As measured, KTaO3 (Pm-3m) has a band gap of 3.6 eV (n-type). Calculations on cubic KTaO3 with HSE06 yield a calculated E_gap of 3.5 eV.
With PBEsol, we obtain for Sr3SSe2 (space group P-3m1, no. 164) a directionally averaged hole effective mass (harmonic mean) of 0.464 m_e, a G_VRH of 30.87 GPa, a Hill-averaged Young's modulus of 76.22 GPa, a C11 of 86.56 GPa and a C12 of 24.49 GPa.
With r2SCAN, we obtain for Mg4Cd2TeSe5 (space group P1, no. 1) (-2% uniaxial strain along [001]) a lowest zone-centre optic mode frequency (negative when imaginary) of 40.64 cm-1, an average electronic part of the relative permittivity of 5.001 and a direction-averaged n(0) of 2.236.
Measurements on Li3Sb (Fm-3m) find a volume of 17.75 Å³/atom (diffraction). With vdW-DF3-opt1, we obtain for Li3Sb (space group Pm-3n) a V/N of 18 Å³ per atom.
Calculations on HfPtGe2 (space group P4/nmm) with LDA yield a V/N of 16 Å³ per atom.
With MACE-MPA-0+D3(BJ) (machine-learned potential), we obtain for BeHgZn3S3Te2 (space group Cm, no. 8) a bulk modulus B0 of 61 GPa.
Calculations on RbLiBr2 (space group Immm) (at 6 GPa) with PBEsol yield a low-frequency dielectric constant of 5.
With r2SCAN, we obtain for TiCu3 (space group Pmmn) (-1% uniaxial strain along [100]) a maximum first-shell bond length around titanium of 2.705 Å and a mean lateral strain ε_lat of 0.249 %.
With PBEsol, we obtain for In2CoNiSb2 (space group R3m, no. 160) an electronic DOS in a window of about ±0.2 eV centered on the Fermi energy of 0.359 states/eV per atom, a G_VRH of 43.24 GPa, a Hill-averaged Young's modulus of 113.6 GPa, a C11 of 156.8 GPa, a C12 of 72.03 GPa and a C13 of 76.17 GPa.
With LDA, we obtain for Sc5SbAs4 (space group Immm) an electronic DOS in a window of about ±0.2 eV centered on the Fermi energy of 0.163 states/eV per atom.
With PBEsol, we obtain for SrMg4AsP7 (space group P1) a bulk modulus B0 of 60 GPa.
Calculations on TiAu5 (space group Cmmm, no. 65) with r2SCAN yield a theoretical density of 16.51 g/cm³, an average nearest-neighbour interatomic distance of 2.827 Å, a lattice parameter a of 4.212 Å, a unit-cell edge length b of 12.41 Å, a c of 3.975 Å and an average nearest-neighbor distance at the 12-coordinate Au site of 2.911 Å.